PBE run on neutral charge state of VV in 3C-SiC under an applied strain of (+2, +2, +1.5)% finished: ZPL = 1.259 eV, Huang–Rhys vibronic coupling parameter S = 0.907, Stark dipole moment along z = -3.35 D
r2SCAN+D4 run on ZrNCl (space group P-3m1) finished: computed Eg = 2.09 eV; vs experiment: ZrNCl (R-3m): band gap = 3.0 eV
r2SCAN+rVV10 run on NiInSbO6 (space group P312) finished: volume = 11.0 Å³/atom
DFT (PBE) run on (0001)-oriented Nb3S7 surface (space group P-6) finished: vacuum work function = 5.90 eV
r2SCAN+rVV10 run on (001)-oriented KRh2P2 surface (space group I4/mmm) finished: surface energy = 0.53 J m-2
optB86b-vdW run on PbS2O6F2 (space group P-3) finished: density ρ = 4.08 g/cc, decomposition energy (negative if stable) = 3 meV/atom
HSE06 hybrid DFT run on Pb2(BO3)Br (space group P321) finished: computed smallest direct gap = 4.38 eV; vs experiment: band gap = 3.33 eV (UV absorption edge)
r2SCAN meta-GGA run on BiZrF7 (space group P21) finished: density ρ = 4.86 g/cc, decomposition energy (negative if stable) = 26 meV/atom, crystal binding energy relative to isolated atoms = 4.95 eV per atom